| crystal | symmetry | theory | volume [Å³/atom] | experimental value |
|---|---|---|---|---|
| K3YRh2Te6 | C2/m | r2SCAN+rVV10 | 30 | - |
| triclinic VBiPbO5 | P-1 | r²SCAN | 16 | - |
| cubic Mo3Nb4Ge | Im-3m | r²SCAN | 17 | - |
| K3Pt4Sn4 | I-43m | r²SCAN | 25 | - |
| BaSrAlTaO6 | F-43m | HSE | 12 | - |
| Zn4Ti3Ge3O16 | R32 | HSE | 11 | - |
| Ta2Ge2C | P-3m1 | r²SCAN | 16 | - |
| monoclinic Nb5As2Se2 | C2/m | r²SCAN | 19 | - |
| olivine-type MnCaGeO4 | - | r2SCAN+U | 13 | - |
| BaCuAl | P213 | r²SCAN | 27 | - |
| EuWO4 | I41/a | r²SCAN | 14 | - |
| monoclinic Co11CuO11F | C2/m | r2SCAN+U | 10 | - |
| tetragonal Ba24Co7O40N | P-4m2 | r2SCAN+U | 17 | - |
| trigonal RuTb18Pb8I18 | P-3m1 | r2SCAN+rVV10 | 35 | - |
| monoclinic TlB3O5 | C2/c | r²SCAN | 11 | TlB3O5 (P212121): volume 12.18 Å³/atom (diffraction) |
| orthorhombic TaAg3Te2Se2 | Cmm2 | r²SCAN | 32 | - |
| SrMgGe | P4/nmm | r²SCAN | 26 | - |
| tetragonal Ru3Zr10N6 | I4/mmm | r²SCAN | 14 | - |
| rhombohedral Sn7Co16Fe7LiP | R3m | r²SCAN | 13 | - |
| monoclinic HfAgRbTe2S | P21/m | r2SCAN+rVV10 | 29 | - |
| orthorhombic Sc3Ge2Sb | Pmmn | r2SCAN+rVV10 | 21 | - |
| Hf3PdPtAuAl2Sb | P3m1 | r2SCANh | 20 | - |
| triclinic Zn3C4H4Cl6 | P-1 | r²SCAN | 17 | - |
| trigonal TiP2O7NH3 | P3 | r2SCAN+D4 | 11 | - |